- ordered In0.5Al0.5Bi in P-4m2, No. 115, with the lattice vectors of InAlSb2: PBEsol+D3(BJ)-ATM+SOC (remark: without LO-TO splitting) highest phonon wavenumber at q = 0 (without LO–TO splitting) 318 1/cm
- ordered LiIn0.5Ga0.5Se2 in I-4, No. 82, uniaxially strained by +2% along [001]: PBEsol (remark: without LO-TO splitting) highest phonon wavenumber at q = 0 (without LO–TO splitting) 361 1/cm
- Ti2VSi2 in P4/mbm, -0.5% uniaxial strain along [110]: MACE-MPA-0 (machine-learned potential) (remark: without LO-TO splitting) highest phonon wavenumber at q = 0 (without LO–TO splitting) 423 1/cm
- SnSiGe2 in P3m1, +4.5% uniaxial strain along [1-100]: SG4 (remark: doubtful: differences from other cells or methods may come from unequal k-meshes, smearings or other settings; without LO-TO splitting) highest phonon wavenumber at q = 0 (without LO–TO splitting) 368 1/cm
- delta′-niobium nitride, (11-20)-plane biaxial strain: -0.5%: PET-OMat-S (machine-learned potential) (remark: without LO-TO splitting) highest phonon wavenumber at q = 0 (without LO–TO splitting) 652 1/cm
- Al5P2AsN2 in I-4m2, No. 119, 1.5 GPa: r2SCAN+D4 (remark: without LO-TO splitting) highest phonon wavenumber at q = 0 (without LO–TO splitting) 621 1/cm
- In2O3 (indium oxide) in P63/mmc, No. 194, 2 GPa: BLYP (remark: without LO-TO splitting) highest phonon wavenumber at q = 0 (without LO–TO splitting) 562 1/cm [experiment: In2O3 (Ia-3): highest zone-centre phonon = 636 cm⁻¹ (at 10 K, by Raman spectroscopy, on a single crystal)]
- Mo4C3 in R3m, No. 160: PBEsol (remark: without LO-TO splitting) highest phonon wavenumber at q = 0 (without LO–TO splitting) 690 1/cm
- TaAs in I41md, at 12 GPa: PBEsol (remark: without LO-TO splitting) highest phonon wavenumber at q = 0 (without LO–TO splitting) 286 1/cm [experiment: TaAs (non-centrosymmetric body-centred tetragonal, I41md) at ambient pressure: highest zone-centre phonon = 260.9 cm⁻¹ (single crystal, 300 K, polarized Raman scattering)]
- CuScO2 (copper scandium oxide) in Pna21, No. 33, with the lattice vectors of CuGaO2: MACE-MPA-0 (machine-learned potential) (remark: without LO-TO splitting) highest phonon wavenumber at q = 0 (without LO–TO splitting) 613 1/cm
- Hf3P4 in R-3m, No. 166: HISS (remark: without LO-TO splitting) highest phonon wavenumber at q = 0 (without LO–TO splitting) 361 1/cm
- GaSBr in C2/m, No. 12, with the lattice vectors of AlSBr: rVV10 (remark: without LO-TO splitting) highest phonon wavenumber at q = 0 (without LO–TO splitting) 344 1/cm
- Sn7C in Pmm2, No. 25: SevenNet-l3i5 (machine-learned potential) (remark: without LO-TO splitting) highest phonon wavenumber at q = 0 (without LO–TO splitting) 413 1/cm
- Ti2InC in P63/mmc: PBEsol (remark: without LO-TO splitting) highest phonon wavenumber at q = 0 (without LO–TO splitting) 650 1/cm
- CuCNSe in P63mc, No. 186: PBEsol (remark: without LO-TO splitting) highest phonon wavenumber at q = 0 (without LO–TO splitting) 2181 1/cm
- MgZnSe2 in Pmma: PBEsol (remark: without LO-TO splitting) highest phonon wavenumber at q = 0 (without LO–TO splitting) 321 1/cm
- 2H-tungsten diselenide in P63/mmc, No. 194, (0001)-plane biaxial strain: +1.5%: r2SCAN+D3(BJ) (remark: without LO-TO splitting) highest phonon wavenumber at q = 0 (without LO–TO splitting) 306 1/cm [experiment: unstrained WSe2 (P63/mmc): highest zone-centre phonon = 310 cm⁻¹ (resonant Raman scattering)]
- SrCaMgS3 in C2/c, No. 15: CAM-B3LYP (remark: without LO-TO splitting) highest phonon wavenumber at q = 0 (without LO–TO splitting) 303 1/cm
- TaRh in Cmcm, No. 63: HSE06 (remark: without LO-TO splitting) highest phonon wavenumber at q = 0 (without LO–TO splitting) 218 1/cm
- Ag3PS4 in P-43m: BLYP (remark: without LO-TO splitting) highest phonon wavenumber at q = 0 (without LO–TO splitting) 407 1/cm
- GeTiO4 in Cc, No. 9, (100)-plane biaxial strain: -1%: SevenNet-0 (machine-learned potential) (remark: without LO-TO splitting) highest phonon wavenumber at q = 0 (without LO–TO splitting) 982 1/cm
- HgIn4As4Se in R3m, No. 160: r2SCAN (remark: without LO-TO splitting) highest phonon wavenumber at q = 0 (without LO–TO splitting) 224 1/cm
- BaBi2Te4 in R-3m: rVV10 (remark: without LO-TO splitting) highest phonon wavenumber at q = 0 (without LO–TO splitting) 132 1/cm
- TiRu2NiAl2 in Cmmm, No. 65, with the lattice vectors of TiRu2RhAl2: HSE06 (remark: without LO-TO splitting) highest phonon wavenumber at q = 0 (without LO–TO splitting) 339 1/cm